Simulation summary

formula	symmetry	system	functional	remark	result	experiment
CaLaCu4	P6/mmm	(11-24) slab	r2SCAN meta-GGA	-	surface energy σ 1.0 J/m2	-
θ-Al2O3	C2/m	-	HSE06 hybrid DFT	-	calculated smallest direct gap 6.88 eV	Al2O3 (hR10, R-3c): band gap = 8.7 eV (ceramic, >99% purity)
HgCd2F6	P-6	-	r2SCAN+rVV10	-	density 8.34 g/cm³; energy relative to competing phases 11 meV atom⁻¹; cohesive energy 3.20 eV per atom	-
Li5AuO4	C2/m	-	r2SCAN meta-GGA	-	cell volume per atom 10 A^3/atom	-
CoTe3	P2_1/c	(011) slab, non-spin-polarized	r2SCAN+rVV10	-	vacuum work function 4.7 eV	-
Zn2Ni3O8	C2/m	-	HSE06 hybrid DFT	-	formation energy -1.0 eV per atom	-
ScTe	P4_2/mcm	-	r2SCAN+rVV10	-	cell volume per atom 25 A^3/atom	ScTe (P63/mmc): volume = 24.71 Å³/atom (293 K, diffraction)
Cd2PdO4	P4_122	-	HSE06 hybrid DFT	-	calculated smallest direct gap 2.66 eV	-
K19BaO(CN2)8F3	Cm	-	HSE06 hybrid DFT	-	calculated band gap 4.5 eV	-
Ba3SnS5	Pnma	In replacing Sn (InSn)	r2SCAN, against HSE06's band edges	-	donor ionization energy ΔE_D from the conduction band edge 2.19 eV; dopant acceptor level above the VBM 0.87 eV; deepest defect level measured from the nearest band edge 0.87 eV	-
Ac2NiO4	I4/mmm	-	r2SCAN+U	-	formation energy -3.0 eV per atom	-
Na4CuCl5	P3m1	-	HSE06 hybrid DFT	-	calculated smallest direct gap 3.50 eV	-
Cs2AgCl3	Pnma	(012) slab, against: InP	band alignment (HSE06, as a correction to r2SCAN+rVV10)	about 0.5 eV less on a face of like energy	HSE06 conduction band offset relative to InP for the most stable surface 2.35 eV	-
KCu9	P-31m	-	r2SCAN+rVV10	-	weighted surface energy of the Wulff shape 0.92 J/m2; area fraction of the dominant facet family in the Wulff shape 46 %; flatness of the Wulff construction 2.19; particle elongation (Gibbs–Wulff construction) 1; sphericity of the Wulff shape 0.84; formation energy of a 5 nm nanoparticle 0.287 eV per atom	-
Sr3LaAsTe2Se	R3m	-	r2SCAN+rVV10	-	density 5.05 g/cm³; energy relative to competing phases 49 meV atom⁻¹; cohesive energy 4.63 eV per atom	-
Mg2ZnS3	Cc	(010) slab	r2SCAN meta-GGA	-	valence band maximum below the vacuum level 6.7 eV	-
CsAsF6	R-3m	-	r2SCAN meta-GGA	-	cell volume per atom 18 A^3/atom	-
ThTi2O6	C2/m	-	r2SCAN+rVV10	-	modulus of elasticity in shear 70 GPa; modulus of elasticity 183 GPa	-
MgHgGe2P4	I-4	-	r2SCAN meta-GGA	-	electronic part of the relative permittivity at the r²SCAN level 10.71	-
MgPtO2(OH)2	P6_3/m	-	r2SCAN meta-GGA	-	net magnetization 0.0 μB/atom	-
Zn2GeSiAs4	I-4	-	r2SCAN meta-GGA	-	cell volume per atom 22 A^3/atom	-
PF5	P63/mmc	-	r2SCAN+rVV10	-	bulk elastic modulus 15 GPa	-
AgScHfSe4	P4_122	(110) slab, slab: large	the study of adsorption in HSE06+D4 (starting from r2SCAN's structures)	-	adsorption energy E_ads of NH3 calculated using HSE06 with the D4 dispersion correction -1.41 eV	-
Bi3SnTa3WO16	P-1	(100) slab, slab: large	the study of adsorption in HSE06+D4 (starting from r2SCAN's structures)	-	adsorption energy E_ads of OH calculated using HSE06 with the D4 dispersion correction 1.53 eV	-